Simulation summary

Formula, Space group, System, Functional, Volume [Å³/atom], lab value
K2NiF4-type Ba₂RuO₄, "I4/mmm, no. 139", -, DFT-PBE, 16, -
lanthanum bismuth iron oxide LaBi₂FeO₆, "R3, no. 146", -, DFT-PBE, 16, -
zirconium tantalum germanide ZrTaGe₂, "Pmm2, no. 25", -0.8% uniaxial strain along [010], PET-OMAD-S (machine-learned potential), 18, -
yttrium lutetium oxide YLuO₃, "R3̄c, no. 167", -, DFT (LDA), 13, -
ordered Sn₀.₃₇₅Si₀.₆₂₅, "Cmm2, no. 35", -, DFT (LDA), 24, -
LaCu2, P6/mmm, -0.5% biaxial strain in the (11-20) plane, PET-OMat-S (machine-learned potential), 21, unstrained LaCu2 (P6/mmm): volume = 20.76 Å³/atom (diffraction)
SrTaNb2O6, Amm2, -, DFT (LDA), 12, -
h-BN, -, -1% uniaxial strain along [11-20], GFN1-xTB (tight binding), 9, unstrained BN (P63/mmc): volume = 9.04 Å³/atom (diffraction)
AuIn intermetallic, "Pm3̄m, no. 221", -, DFT-PBE, 21, -
AsAl₂BN₄, "Pm, no. 6", +1.5% biaxial strain in the (001) plane, DFT-PBE, 10, -
Hf₂SiN₃, "C2/m, no. 12", -, PET-OMat-S (machine-learned potential), 11, -
WP, P-6m2, at 2.5 GPa, DFT (LDA), 14, WP (Pnma) at ambient pressure: volume = 14.39 Å³/atom (diffraction)
fcc Ca, -, at 1 GPa, MACE-MPA-0 (machine-learned potential), 40, Ca (Fm-3m) at ambient pressure: volume = 43.34 Å³/atom (diffraction)
Al₂NP, "P3m1, no. 156", +1.2% biaxial strain in the (0001) plane, PET-OMat-S (machine-learned potential), 15, -
Cu3Au-type HfRh₃, -, at 12 GPa, PET-MAD-S 1.6 (machine-learned potential), 14, HfRh3 (Pm-3m) at ambient pressure: volume = 14.96 Å³/atom (diffraction)
ordered ZnS₀.₆Te₀.₄, "C2, no. 5", +1% uniaxial strain along [010], DFT-PBEsol, 22, -
ordered Si₀.₅Ge₀.₅, "P3m1, no. 156", -1% uniaxial strain along [1-100], DFT-PBE, 22, -
B2 ScCd, -, -, r2SCAN+rVV10, 22, -
Zn3Pt3Si2, Pmmm, at 8 GPa, DFT-PBEsol, 13, -
rock salt GeSe, "Fm3̄m, no. 225", -, MS2, 22, GeSe (Pnma): volume = 22.91 Å³/atom (diffraction)
Ba2TiSnO6, P4/mmm, -, DFT-r2SCAN, 13, -
NiAgCu2, I-4m2, +2.4% uniaxial strain along [110], DFT-r2SCAN, 13, -
In₉Ga₃Se₆TeS₅, "P31m, no. 157", -2% biaxial strain in the (0001) plane, PBE+D3(BJ), 27, -
ordered AlAs₀.₅P₀.₅, "P4̄m2, no. 115", -1.5% uniaxial strain along [110], DFT-PBE, 22, -